First-principles data

Task: estimate the PBEsol result for AlB2-type niobium diboride.
Answer: elastic modulus C$_{13}$ 193.9 GPa, elastic modulus C$_{33}$ 469.8 GPa, elastic modulus C$_{44}$ 235.3 GPa, VRH Poisson's ratio 0.210, isotropic aggregate V$_{P}$ 9.223 km s⁻¹ and transverse sound velocity v$_{t}$ of the polycrystalline aggregate 5.585 km s⁻¹

In experiments on GeTe (R3m), the Poisson's ratio is 0.27 (resonant ultrasound spectroscopy at room temperature), the longitudinal speed of sound is 3.3 km/s (polycrystal, resonant ultrasound spectroscopy) and the transverse speed of sound is 1.959 km/s (rhombohedral, ceramic, 300 K, ultrasonic flaw detector).
Task: estimate the PBEsol result for α-germanium telluride.
Answer: elastic modulus C$_{13}$ 25.79 GPa, elastic modulus C$_{33}$ 56.41 GPa, elastic modulus C$_{44}$ 41.11 GPa, VRH Poisson's ratio 0.199, isotropic aggregate V$_{P}$ 3.731 km s⁻¹ and transverse sound velocity v$_{t}$ of the polycrystalline aggregate 2.288 km s⁻¹

Q: What does PBEsol give for MgCd$_{3}$S$_{4}$ (space group P-4m2)?
A: The elastic modulus C$_{13}$ is 54.05 GPa, the elastic modulus C$_{33}$ is 71.01 GPa, the elastic modulus C$_{44}$ is 26.21 GPa, the VRH Poisson's ratio is 0.368, the isotropic aggregate V$_{P}$ is 4.468 km s⁻¹ and the transverse sound velocity v$_{t}$ of the polycrystalline aggregate is 2.040 km s⁻¹.

In the lab, unstrained ZnO (P63mc) shows a C13 of 105.1 GPa (single crystal) and a C33 of 210.9 GPa (single crystal, 300 K). In the lab, unstrained ZnO (hexagonal (6mm), P63mc) shows a C44 of 42.5 GPa (single crystal). In the lab, unstrained ZnO (wurtzite, P63mc) shows a Poisson's ratio of 0.353 (Voigt average from measured single-crystal stiffnesses).
Task: estimate the PBEsol result for ZnO (zinc oxide) (under biaxial strain of -2.25% in the (0001) plane).
Answer: elastic modulus C$_{13}$ 126.3 GPa, elastic modulus C$_{33}$ 263.5 GPa, elastic modulus C$_{44}$ 30.96 GPa, E$_{strain}$ 9.203 meV per atom, avg. in-plane stress (+ = tension) -4.879 GPa and VRH Poisson's ratio 0.392

Task: estimate the r2SCAN result for SnPdAuIn (space group P3m1).
Answer: elastic modulus C$_{13}$ 85.08 GPa, elastic modulus C$_{33}$ 155.7 GPa, elastic modulus C$_{44}$ 44.36 GPa, orientationally averaged unscreened plasma frequency 7.136 eV, free-carrier plasma energy in the ab plane 7.692 eV and c-axis Drude plasma frequency 5.867 eV

Q: What does PBEsol give for NiCuAl (space group P3m1)?
A: The elastic modulus C$_{13}$ is 97.02 GPa, the elastic modulus C$_{33}$ is 306.4 GPa, the elastic modulus C$_{44}$ is 58.93 GPa, the orientationally averaged unscreened plasma frequency is 5.897 eV, the free-carrier plasma energy in the ab plane is 5.350 eV and the c-axis Drude plasma frequency is 6.862 eV.

Task: estimate the PBEsol result for MoWB (space group P3m1).
Answer: elastic modulus C$_{13}$ 188.3 GPa, elastic modulus C$_{33}$ 529.2 GPa, elastic modulus C$_{44}$ 171.6 GPa, orientationally averaged unscreened plasma frequency 5.477 eV, free-carrier plasma energy in the ab plane 4.947 eV and c-axis Drude plasma frequency 6.407 eV

Q: What does r2SCAN give for Al$_{2}$RhTa (space group P4/mmm)?
A: The elastic modulus C$_{13}$ is 140.4 GPa, the elastic modulus C$_{33}$ is 240.8 GPa, the elastic modulus C$_{44}$ is 118.7 GPa, the VRH Poisson's ratio is 0.311, the isotropic aggregate V$_{P}$ is 5.587 km s⁻¹ and the transverse sound velocity v$_{t}$ of the polycrystalline aggregate is 2.927 km s⁻¹.

Q: What does PBEsol give for PdLi (space group P-6m2)?
A: The elastic modulus C$_{13}$ is 40.25 GPa, the elastic modulus C$_{33}$ is 138.4 GPa, the elastic modulus C$_{44}$ is 23.81 GPa, the VRH Poisson's ratio is 0.317, the isotropic aggregate V$_{P}$ is 4.548 km s⁻¹ and the transverse sound velocity v$_{t}$ of the polycrystalline aggregate is 2.356 km s⁻¹.

Task: estimate the PBEsol result for AgRhCu$_{2}$ (space group P3m1).
Answer: elastic modulus C$_{13}$ 112.2 GPa, elastic modulus C$_{33}$ 277.5 GPa, elastic modulus C$_{44}$ 44.00 GPa, orientationally averaged unscreened plasma frequency 6.324 eV, free-carrier plasma energy in the ab plane 6.882 eV and c-axis Drude plasma frequency 5.025 eV

Q: What does PBEsol give for Sn$_{2}$CuAu (space group P-3m1)?
A: The elastic modulus C$_{13}$ is 63.75 GPa, the elastic modulus C$_{33}$ is 175.0 GPa, the elastic modulus C$_{44}$ is 43.60 GPa, the VRH Poisson's ratio is 0.345, the isotropic aggregate V$_{P}$ is 3.648 km s⁻¹ and the transverse sound velocity v$_{t}$ of the polycrystalline aggregate is 1.773 km s⁻¹.

Task: estimate the PBE+D3(BJ) result for ZnSiN$_{2}$ (zinc silicon nitride) (space group R3m) (under biaxial strain of -1.5% in the (0001) plane).
Answer: elastic modulus C$_{13}$ 100.7 GPa, elastic modulus C$_{33}$ 396.0 GPa, elastic modulus C$_{44}$ 73.27 GPa, E$_{strain}$ 6.054 meV per atom, avg. in-plane stress (+ = tension) -6.196 GPa and VRH Poisson's ratio 0.292

Task: estimate the PBEsol result for HfMoN2 (space group P-6m2).
Answer: elastic modulus C$_{13}$ 171.2 GPa, elastic modulus C$_{33}$ 654.2 GPa, elastic modulus C$_{44}$ 191.9 GPa, orientationally averaged unscreened plasma frequency 2.045 eV, free-carrier plasma energy in the ab plane 2.379 eV and c-axis Drude plasma frequency 1.107 eV

Q: What does PBEsol give for In$_{2}$PSb (space group R-3m)?
A: The elastic modulus C$_{13}$ is 51.41 GPa, the elastic modulus C$_{33}$ is 93.39 GPa, the elastic modulus C$_{44}$ is 33.61 GPa, the orientationally averaged unscreened plasma frequency is 6.593 eV, the free-carrier plasma energy in the ab plane is 6.744 eV and the c-axis Drude plasma frequency is 6.280 eV.

Task: estimate the PBE result for ZnMgBeTe$_{3}$ (space group P3m1).
Answer: elastic modulus C$_{13}$ 24.96 GPa, elastic modulus C$_{33}$ 88.07 GPa, elastic modulus C$_{44}$ 16.43 GPa, VRH Poisson's ratio 0.297, isotropic aggregate V$_{P}$ 3.875 km s⁻¹ and transverse sound velocity v$_{t}$ of the polycrystalline aggregate 2.083 km s⁻¹

Task: estimate the PBEsol result for ScInN$_{2}$ (space group R3m).
Answer: elastic modulus C$_{13}$ 90.55 GPa, elastic modulus C$_{33}$ 228.2 GPa, elastic modulus C$_{44}$ 35.02 GPa, VRH Poisson's ratio 0.354, isotropic aggregate V$_{P}$ 6.201 km s⁻¹ and transverse sound velocity v$_{t}$ of the polycrystalline aggregate 2.946 km s⁻¹

Q: What does PBEsol give for GaScYN$_{3}$ (space group P3m1)?
A: The elastic modulus C$_{13}$ is 100.4 GPa, the elastic modulus C$_{33}$ is 378.4 GPa, the elastic modulus C$_{44}$ is 79.95 GPa, the VRH Poisson's ratio is 0.317, the isotropic aggregate V$_{P}$ is 7.193 km s⁻¹ and the transverse sound velocity v$_{t}$ of the polycrystalline aggregate is 3.723 km s⁻¹.

Task: estimate the PBEsol result for WGeSi (space group I4mm).
Answer: elastic modulus C$_{13}$ 101.1 GPa, elastic modulus C$_{33}$ 454.7 GPa, elastic modulus C$_{44}$ 177.2 GPa, orientationally averaged unscreened plasma frequency 2.799 eV, free-carrier plasma energy in the ab plane 2.619 eV and c-axis Drude plasma frequency 3.126 eV

Q: What does PBEsol give for MgZnO2 (space group P4/mmm)?
A: The elastic modulus C$_{13}$ is 121.8 GPa, the elastic modulus C$_{33}$ is 280.3 GPa, the elastic modulus C$_{44}$ is 111.3 GPa, the VRH Poisson's ratio is 0.266, the isotropic aggregate V$_{P}$ is 7.548 km s⁻¹ and the transverse sound velocity v$_{t}$ of the polycrystalline aggregate is 4.259 km s⁻¹.

Task: estimate the PBEsol result for AlGaAs$_{2}$ (space group R-3m).
Answer: elastic modulus C$_{13}$ 73.77 GPa, elastic modulus C$_{33}$ 104.5 GPa, elastic modulus C$_{44}$ 41.21 GPa, VRH Poisson's ratio 0.377, isotropic aggregate V$_{P}$ 4.525 km s⁻¹ and transverse sound velocity v$_{t}$ of the polycrystalline aggregate 2.010 km s⁻¹

Q: What does r2SCAN give for AgRu$_{3}$ (space group P4/mmm)?
A: The elastic modulus C$_{13}$ is 175.2 GPa, the elastic modulus C$_{33}$ is 292.6 GPa, the elastic modulus C$_{44}$ is 123.7 GPa, the orientationally averaged unscreened plasma frequency is 6.930 eV, the free-carrier plasma energy in the ab plane is 7.728 eV and the c-axis Drude plasma frequency is 4.965 eV.

Task: estimate the PBEsol result for GeSi$_{3}$ (space group R3m).
Answer: elastic modulus C$_{13}$ 39.33 GPa, elastic modulus C$_{33}$ 183.2 GPa, elastic modulus C$_{44}$ 53.85 GPa, VRH Poisson's ratio 0.222, Vickers hardness (empirical model) 9.016 GPa and isotropic aggregate V$_{P}$ 7.279 km s⁻¹

Task: estimate the PBEsol result for GaAuPdSn (space group P3m1).
Answer: elastic modulus C$_{13}$ 109.3 GPa, elastic modulus C$_{33}$ 134.5 GPa, elastic modulus C$_{44}$ 52.87 GPa, orientationally averaged unscreened plasma frequency 7.188 eV, free-carrier plasma energy in the ab plane 7.580 eV and c-axis Drude plasma frequency 6.332 eV

Task: estimate the r2SCAN result for NiRhAl (space group P3m1).
Answer: elastic modulus C$_{13}$ 111.3 GPa, elastic modulus C$_{33}$ 403.7 GPa, elastic modulus C$_{44}$ 70.04 GPa, orientationally averaged unscreened plasma frequency 5.507 eV, free-carrier plasma energy in the ab plane 6.231 eV and c-axis Drude plasma frequency 3.652 eV